formula	symmetry	case	measured	method	remark	result
Ba2LaCuTiO7	I4mm	-	-	r2SCAN	-	volume 14 Å³/atom
ytterbium osmium silicide (YbOs2Si)	Cmcm	-	-	r2SCAN	-	density 14.91 g/cm³; energy above competing phases 243 meV/atom; cohesive energy 6.00 eV/atom; states at Fermi level 0.92 per eV per atom
barium lanthanum bismuth oxide (Ba2LaBiO6)	R-3	-	-	r2SCAN	-	density 7.00 g/cm³; energy above competing phases -64 meV/atom; cohesive energy 5.33 eV/atom
magnesium niobium fluoride (MgNbF6)	P-1	-	-	r2SCAN	-	net moment 0.1 μB/atom
lithium sulfide (Li2S)	Pnma	-	Li2S (Fm-3m): density = 1.66 g/cm³; Li2S (antifluorite, Fm-3m): cohesive energy = 250.8 kcal/mol	r2SCAN	-	density 1.77 g/cm³; cohesive energy 3.49 eV/atom
LuSF	R-3m	-	-	r2SCAN	-	electronic permittivity by r2SCAN 4.56
ordered ZnTe0.5S0.5	P-4m2	-	-	r2SCAN	-	electronic permittivity by r2SCAN 6.72
Sr-Pb compound SrPb3	Pm-3m	-	-	r2SCAN	-	energy of formation -0.4 eV/atom
cesium terbium cadmium telluride (CsTbCdTe3)	Cmcm	-	-	HSE06	4f levels left out	calculated band gap 2.2 eV
potassium iridium thallium hydride (KIrTlH7)	Cm	-	-	r2SCAN	-	net moment 0.0 μB/atom
KNiCoF6	P2/m	-	-	r²SCAN+U fit to orders	-	magnon bandwidth by the fit to orders 105 meV; Curie-Weiss temperature by the fit to orders -537 K; magnon speed by the fit to orders 28.6 km/s; mean-field Néel temperature by the fit to orders 512 K
double perovskite Ba2CoWO6	-	-	optical gap = 2.32 eV (powder, surface photovoltage at room temperature)	PBEsol+DMFT at 600 K, paramagnetic	-	largest instantaneous local moment along one axis by DMFT 2.90 μB; paramagnet's largest lasting local moment along one axis by DMFT 2.9 μB; gap of the paramagnet by DMFT 2.4 eV
BiSI	F-43m	-	BiSI (paraelectric phase I, Pnma): density = 6.75 g/cm³ (X-ray density)	r2SCAN	-	density 5.34 g/cm³; energy above competing phases 7 meV/atom; cohesive energy 2.64 eV/atom
Fe5CoP3	Amm2	-	-	r2SCAN	-	largest atomic moment 2.43 μB; magnetisation 1.01 T; size of the spin polarisation at Fermi level 45 %; lead of parallel spins over the best other order 43 meV per magnetic atom
magnesium zinc nitride (Mg2ZnN2)	C2/c	-	-	r2SCAN	-	volume 12 Å³/atom
NaCrGe2O6	C2/c	-	-	r²SCAN+U	-	density 4.59 g/cm³; energy above competing phases -18 meV/atom
cesium lithium manganese oxide (Cs2LiMnO4)	Cmc21	-	-	r2SCAN	-	density 4.39 g/cm³; energy above competing phases -20 meV/atom; cohesive energy 4.16 eV/atom
manganese iron gallium nitride (Mn6FeGaN2)	Fm-3m	-	-	r2SCAN	-	net moment 0.0 μB/atom
silver manganese chloride (Ag2Mn3Cl8)	R-3m	-	-	r²SCAN+U	-	largest atomic moment 4.51 μB; magnetisation 0.00 T; lead of parallel spins over the best other order -1 meV per magnetic atom
NaSmS2	P-3m1	-	-	vdW-DF-cx	-	volume 24 Å³/atom
calcium magnesium nitride (CaMg2N2)	P-3m1	-	-	an optimally tuned hybrid (PBE-based)	-	calculated excess of the least direct gap over the band gap, by the optimally tuned hybrid 0.00 eV; tuned share of exact exchange at short range 21.9 %; spread of the Wannier function that it's tuned on 1.66 Å²
MnV2O5	C2/c	-	-	a study of an altermagnet's splitting in HSE06 (with r²SCAN+U's k-mesh correction)	from a coarse k-mesh	mean altermagnetic splitting in HSE06 0.057 eV
Sr2EuSbO6	R-3	-	-	r2SCAN	the magnetic order is undecided	net moment 0.6 μB/atom
Pd4Au3Zn3Sn2	P-3m1	no spin	-	r2SCAN	-	density 12.31 g/cm³; cohesive energy 3.47 eV/atom; states at Fermi level 0.315 per eV per atom